First-principles data

Formula  Space group  System  experimental value  Functional  Remark  Result
87R-silicon carbide  R3m, No. 160  +2.4% biaxial strain in the (0001) plane, other dimensions held  -  Tersoff (force field)  -  strain energy 21.40 meV/atom; mean in-plane stress (negative in compression) 13.11 GPa
MgPt2Al  P4/mmm  +0.5% uniaxial strain along [001]  -  HSE06  -  density of states N(E) averaged over approximately E<sub>F</sub> ± 0.2 eV 0.210 states/eV per atom; average Fermi velocity 9.751 10⁵ m/s
orthorhombic Ba<sub>3</sub>ScAlO<sub>6</sub>  Cmmm, No. 65  -  -  SevenNet-l3i5 (machine-learned potential)  -  V/N 16.2 Å³/atom
hexagonal Ba<sub>2</sub>Cu<sub>2</sub>BiAs  P-6m2, No. 187  at 1 GPa  -  BLYP  -  density of states N(E) averaged over approximately E<sub>F</sub> ± 0.4 eV 0.183 states/eV per atom
orthorhombic Ti<sub>6</sub>Fe<sub>5</sub>Al  Immm, No. 71  at 4 GPa  -  PBEsol  -  density of states N(E) averaged over approximately E<sub>F</sub> ± 0.4 eV 0.828 states/eV per atom
monoclinic La<sub>2</sub>Sc<sub>4</sub>Bi<sub>2</sub>S  Cm, No. 8  -  -  LDA  -  density of states N(E) averaged over approximately E<sub>F</sub> ± 0.2 eV 1.076 states/eV per atom
NaYCo4O8  F-43m  -3% biaxial strain in the (001) plane  -  PET-OMat-S (machine-learned potential)  -  strain energy 6.790 meV/atom; mean in-plane stress (negative in compression) -3.482 GPa
trigonal Ti<sub>2</sub>SnS<sub>3</sub>Se<sub>3</sub>  P3m1, No. 156  -  -  LDA  -  density of states N(E) averaged over approximately E<sub>F</sub> ± 0.2 eV 0.191 states/eV per atom
hexagonal InGaO<sub>3</sub>  -  -  volume = 11.42 Å³/atom (diffraction)  r²SCAN  -  V/N 11.6 Å³/atom
trigonal InSnO<sub>3</sub>  P-31m, No. 162  -  -  HSE06  -  V/N 17.1 Å³/atom
Sn7S6Te  R-3m  -  -  PET-MAD-S 1.6 (machine-learned potential)  -  V/N 25.7 Å³/atom
orthorhombic Ca<sub>3</sub>GeO  Imma, No. 74  +1% uniaxial strain along [100]  unstrained Ca3GeO (Pm-3m): volume = 21.14 Å³/atom (diffraction)  PBEsol  -  V/N 20.5 Å³/atom
monoclinic neptunium disilicide  C2/c, No. 15  +4.5% biaxial strain in the (001) plane  -  PBEsol  -  net magnetic moment μ 0.00 μ_B/atom
Ru5Co  Cmmm  -  -  RPA@r2SCAN  doubtful: it includes the strain energy of another functional's geometry  formation energy from the elements 0.16 eV atom⁻¹
tetragonal Sr<sub>2</sub>ScNbO<sub>6</sub>  P4/mbm, No. 127  -  -  r²SCAN  doubtful  reciprocal of the direction-averaged inverse hole effective mass 1.131 mₑ
tetragonal HgPb<sub>4</sub>S<sub>3</sub>Se<sub>2</sub>  I4/mmm, No. 139  -  -  PET-OMat-S (machine-learned potential)  -  formation energy from the elements -0.42 eV atom⁻¹
trigonal Li<sub>2</sub>AgF<sub>3</sub>  P-3m1, No. 164  at 3 GPa  -  r2SCANh  -  calculated band gap 3.55 eV
trigonal Y<sub>2</sub>AsSb  P-3m1, No. 164  -  -  PET-MAD-S 1.6 (machine-learned potential)  -  V/N 27.7 Å³/atom
orthorhombic lithium metasilicate  Cmc2<sub>1</sub>, No. 36  -  formation enthalpy = -1648.1 kJ/mol (298 K)  r²SCAN  doubtful: it includes the strain energy of another functional's geometry  formation energy from the elements -2.67 eV atom⁻¹
tetragonal Rb<sub>3</sub>O<sub>4</sub>F  I4/mmm, No. 139  -  -  r²SCAN  -  V/N 20.2 Å³/atom
tetragonal Nb<sub>2</sub>TiMo  P4/mmm, No. 123  -  -  r²SCAN  -  density 7.998 g cm⁻³; mean nearest-neighbour (NN) spacing 2.787 Å; a-axis length 3.213 Å; cell parameter along the c axis 6.627 Å; ⟨d<sub>NN</sub>⟩ (Ti site, 8-fold coordination) 2.865 Å
monoclinic CoPtNi<sub>2</sub>Si<sub>4</sub>  Pm, No. 6  +2% uniaxial strain along [100]  -  r²SCAN  -  maximum first-shell bond length around cobalt 2.758 Å; average transverse strain -0.770 %
arsenic triselenide  -  two-dimensional structure  -  PBEsol  -  IP 5.14 eV
ScTiO3  Pmn21  -  -  HSE06  -  calculated band gap 0.82 eV
BS  Fmm2  on the lattice of BSe  -  r2SCAN+rVV10  -  calculated direct gap E<sub>g</sub>,dir 2.879 eV
CsCl-type MnRh  -  -  MnRh (tetragonal CuAu (L1_0) type, P4/mmm): ordered moment = 2.3 μB (for Mn, 77 K, neutron diffraction)  PBEsol+SOC  -  density of states N(E) averaged over approximately E<sub>F</sub> ± 0.2 eV 0.797 states/eV per atom; largest atomic spin magnetic moment 3.447 μ_B; largest single-atom μ<sub>orb</sub> (magnitude) 0.025 μ_B
tetragonal barium peroxide  I4<sub>1</sub>/amd, No. 141  -  -  mTASK  -  density of states N(E) averaged over approximately E<sub>F</sub> ± 0.2 eV 1.338 states/eV per atom
trigonal PtIrNi  P3m1, No. 156  -  -  AM05  doubtful: it includes the strain energy of another functional's geometry  formation energy from the elements 0.08 eV atom⁻¹
tetragonal Sr<sub>2</sub>RhCoSi<sub>2</sub>  P-4m2, No. 115  +3.6% biaxial strain in the (001) plane, other dimensions held  -  PBEsol  -  density of states N(E) averaged over approximately E<sub>F</sub> ± 0.2 eV 0.725 states/eV per atom; mean in-plane stress (negative in compression) 5.128 GPa
monoclinic BaBiO3  C2/m  -  volume = 16.42 Å³/atom (diffraction)  vdW-DF2  -  V/N 18.4 Å³/atom
monoclinic La<sub>3</sub>Sn<sub>4</sub>Ge<sub>2</sub>  C2/m, No. 12  -  -  HSEsol  -  V/N 26.8 Å³/atom
Ru2AgCu3  Amm2  -1.5% uniaxial strain along [001]  -  AM05  -  V/N 13.1 Å³/atom